We ran PBE+D3(BJ) on a two-dimensional crystal of 4Hc-TaSe2 (P63mc) (1-layer) and found that its mean nearest-neighbour distance is 2.601 angstrom, its thickness excluding van der Waals radii is 3.365 angstrom and its cell parameter a is 3.435 angstrom. We ran DFT (PBEsol) on SnCuInAg (100) (Pmn21) (6.2 Å thick film) and found that its surface energy per unit area is 0.8 J m-2. When the (10-10) surface of Ba2SrPt3Sb3 (R32) (6.8 Å film) is calculated with PET-OMat-S (machine-learned potential), the surface energy per unit area is 0.6 J m-2. When a neutral Ru vacancy in B2 RuAl (Pm-3m) (32-atom cell) is calculated with r2SCAN meta-GGA, the electronic density of states near the Fermi level (within about 0.4 eV) is 0.642 states/eV per atom. We ran r2SCAN+rVV10 on Si-site Bi in Ge4Si (I-4m2) (substituted fraction x = 1/6) and found that its computed largest gap near E_F is 0.397 eV and its computed E_LUMO − E_HOMO is 0.000 eV. Measurements on undoped Ge0.8Si0.2 (diamond, random alloy, Fd-3m) find a band gap of 0.85 eV (300 K). When Al2CS (11-20) (R-3m) (6.4 Å thick film) is calculated with PBE+D4 (remark: doubtful: it includes the strain energy of another functional's geometry), the surface energy per unit area is 1.9 J m-2. When Au4Rb3Cs (Im-3m) is calculated with DFT-LDA, the transverse sound velocity v_t of the polycrystalline aggregate is 1.083 km/s and the Debye temperature Θ_D from the average sound velocity is 115.1 K. We ran PET-OMat-S (machine-learned potential) on WTaN2 (11-20) (P3m1) (7.6 Å thick film) and found that its surface energy per unit area is 1.1 J m-2. We ran DFT (PBE) on Al3Ru2Ni (P-3m1) and found that its out-of-plane (c-axis) ρλ product is 17.71 10⁻¹⁶ Ω m² and its ΔE_mix vs. Pm-3m RuAl and Pm-3m NiAl is -57.67 meV/atom. We ran SevenNet-l3i5+D3(BJ) (machine-learned potential) on the (001) surface of Na3SbS4 (I-43m) (7.1 Å film) and found that its surface energy per unit area is 0.4 J m-2. We ran PBEsol+D3 on a neutral P interstitial in Al5PAs4 (R3m) (30-atom host supercell) (remark: doubtful) and found that its total magnetization of the cell is 0.228 μ_B and its highest spin magnetic moment among all atomic sites is 0.063 μ_B. We ran r2SCAN+D3(BJ) on a two-dimensional crystal of Ga2ZnS4 (R-3m) (1-layer) and found that its computed minimum vertical band gap is 1.879 eV. We ran DFT (PBE) on Mg3ZnO4 (Pm-3m) and found that its formation enthalpy is -2.3 eV per atom. When CaSrTe2 (110) (P4/mmm) (9.7 Å thick film) is calculated with PBEsol+D3(BJ), the conduction band minimum below the vacuum level is 2.5 eV. We ran PET-OMat-S+D3(BJ) (machine-learned potential) on a neutral Zr-on-Hf antisite in ZrHfS2Se2 (P-3m1) (24-atom cell, from the pure elements) and found that its formation energy E_f is 0.0 eV. We ran DFT-LDA on Ta2CN (11-20) (P3m1) (9.7 Å thick film) (remark: doubtful: it includes the strain energy of another functional's geometry) and found that its surface energy per unit area is 2.0 J m-2.